Cu3Si2 (R-3m) by DFT-HSE06 → V/N 12.6 Å³/atom
beta-tungsten monoboride, +1% uniaxial strain along [001], other dimensions held by DFT-r2SCAN → D(E) averaged from about 0.2 eV below to about 0.2 eV above E_F 0.369 states/eV per atom, average Fermi velocity 7.005 10⁵ m/s, E(ε) − E(0) 1.782 meV/atom, uniaxial stress (tension positive) 5.582 GPa
Na7NbO6 (R3) by GW (G0W0 from r²SCAN) → calculated smallest valence-to-conduction band gap at the same k-point 4.878 eV
ordered Ba0.5Sr0.5LaAu4 (Immm) by r²SCAN+D3(BJ)-ATM → V/N 25.4 Å³/atom
Mg2SbAsO6 (Cmcm) by mBEEF → directionally averaged hole effective mass (harmonic mean) 2.875 mₑ
β-molybdenum monoboride by DFT-r2SCAN → minimum optical phonon frequency ω_min at the Γ point (imaginary modes negative) 201.7 1/cm
Sc2Ta3TiFe6 (I4mm) by DFT-PBEsol → total magnetic moment per atom 0.08 μB/atom
RhGaS (Pmn2_1) by PET-OMat-S (machine-learned potential) → V/N 16.6 Å³/atom
ordered In0.5GaAl0.5O3 (R-3) by MACE-MPA-0 (machine-learned potential) → bulk elastic modulus 160 GPa
La2O3 (Pnma) by DFT-PBEsol → formation energy per atom -3.39 eV/atom; vs observed: La2O3 (A-type hexagonal, P-3m1): formation enthalpy -1793.7 kJ/mol
MgLaGa2 (P4/mmm) by DFT-PBEsol (remark: doubtful) → average Fermi velocity 5.461 10⁵ m/s
Cs2LiOCl (P4/mmm) by HSE12s → calculated smallest valence-to-conduction band gap at the same k-point 3.580 eV
CuIn2 (Fm-3m) by DFT-PBEsol → formation energy per atom -0.03 eV/atom
ZrSi2C3 (Imm2), +1.5% uniaxial strain along [010] by DFT-r2SCAN → E(ε) − E(0) 1.767 meV/atom, uniaxial stress (tension positive) 3.091 GPa
Hg2Ge2N3As (C2) by DFT-PBEsol (remark: without LO-TO splitting) → highest phonon wavenumber at q = 0 (without LO–TO splitting) 711 1/cm
ordered RhCd0.5Hg1.5 (Cmmm) by DFT-r2SCAN (remark: without LO-TO splitting) → highest phonon wavenumber at q = 0 (without LO–TO splitting) 160 1/cm
ordered In0.375Ga0.625P0.25As0.75 (R3m), +1.6% biaxial strain in the (0001) plane, other dimensions held by DFT-r2SCAN (remark: without LO-TO splitting) → highest phonon wavenumber at q = 0 (without LO–TO splitting) 355 1/cm
ordered GaSe0.75S0.25 (P6_3mc), -2.4% biaxial strain in the (0001) plane by rVV10 → V/N 24.0 Å³/atom
HfPd2Sn (Fm-3m), on the lattice of LiPd2Sn by MS2 → D(E) averaged from about 0.2 eV below to about 0.2 eV above E_F 0.358 states/eV per atom, average Fermi velocity 5.404 10⁵ m/s
RhAl6Ge2 (P-62m) by DFT-PBEsol → minimum optical phonon frequency ω_min at the Γ point (imaginary modes negative) 85.50 1/cm, ρ_ph(300 K) in the ab plane 21.32 uOhm cm, phonon resistivity ρ_ph parallel to c at T = 300 K 8.295 uOhm cm, λ_e-ph 0.324, mean free path l_e of conduction electrons at 300 K 13.80 nm
LiInZrSe3 (P2_1/m) by DFT-PBEsol → minimum optical phonon frequency ω_min at the Γ point (imaginary modes negative) 36.73 1/cm
Tl2ThSnS4 (P2/m) by DFT-HSE06 → Tl-site bond length averaged over the 6 nearest neighbours 3.277 Å
Heusler NbCo2Al (Fm-3m) by DFT-r2SCAN → formation energy per atom -0.48 eV/atom
YAgO (P4/nmm), on the lattice of LaAgO by DFT-PBEsol → minimum optical phonon frequency ω_min at the Γ point (imaginary modes negative) 17.43 1/cm
ordered Ge0.75Sn0.25 (P3m1) by DFT-HSE06 → D(E) averaged from about 0.2 eV below to about 0.2 eV above E_F 0.020 states/eV per atom
RbK2TlBr4 (P2/m) by DFT-r2SCAN → Br-site bond length averaged over the 6 nearest neighbours 3.354 Å
ringwoodite (dimagnesium silicate), +3% biaxial strain in the (110) plane by CAM-B3LYP → calculated smallest valence-to-conduction band gap at the same k-point 9.742 eV; vs observed: unstrained Mg2SiO4 (Pnma): optical gap 8.4 eV (optical absorption and reflectivity)
Ba2ZrTaO6 (Fm-3m) by DFT-r2SCAN → λ_e-ph 0.202, mean free path l_e of conduction electrons at 300 K 14.04 nm
ScZnAlO4 (R3m), -3.6% uniaxial strain along [0001], other dimensions held by TASK → calculated smallest valence-to-conduction band gap at the same k-point 5.179 eV
COS (carbonyl sulphide) (R3m) by DFT (LDA) (remark: without LO-TO splitting) → highest phonon wavenumber at q = 0 (without LO–TO splitting) 2074 1/cm; vs observed: COS (R3m): highest zone-centre phonon 2004 cm⁻¹ (film, 65 K, infrared transmission at normal incidence)
KICl (Cm) by DFT-HSE06 → calculated smallest valence-to-conduction band gap at the same k-point 2.983 eV, shear modulus (VRH average) 2.63 GPa, Young's modulus E in the Hill approximation 7.14 GPa, Poisson's ratio from the Hill-averaged bulk and shear moduli 0.356, aggregate compressional wave velocity V_P 2.125 km s⁻¹, transverse elastic wave velocity in the polycrystal 1.004 km s⁻¹
YPb2 (Cmcm), -0.75% biaxial strain in the (100) plane by DFT-PBEsol (remark: without LO-TO splitting) → highest phonon wavenumber at q = 0 (without LO–TO splitting) 155 1/cm